DFT results

At the rev-vdW-DF2 level, HgSnSTe (P21/m) shows a DOS within ~0.2 eV of E_F of 0.291 states/eV per atom.

According to HSE, Zn2MgO3 (#164) (+0.8% equibiaxial strain in (0001)) has a calculated smallest direct gap of 3.278 eV, a strain-induced change in total energy of 1.307 meV per atom and a mean in-plane stress σ_∥ (positive = tensile) of 2.934 GPa. As measured, Zn2MgO3 (alloy, P63mc) has a band gap of 3.99 eV (film, optical transmission).

At the r²SCAN level, CoFe2ScC (#123) shows a unit-cell parameter a of 3.891 Å, a c of 3.923 Å, a D_calc of 6.362 g/cc and a nearest-neighbor distance averaged over all atoms of 2.110 Å.

At the GGA-PBEsol level, L12 GaFe3 shows a DOS within ~0.2 eV of E_F of 0.560 states/eV per atom, a mean carrier speed at the Fermi energy of 2.665 10⁵ m/s, a spin polarization near E_F of -5.02 % and a largest local magnetic moment (spin contribution) of 2.307 μ_B. Experimentally, GaFe3 (Fm-3m) has an ordered moment of 2.5 μB (for Fe).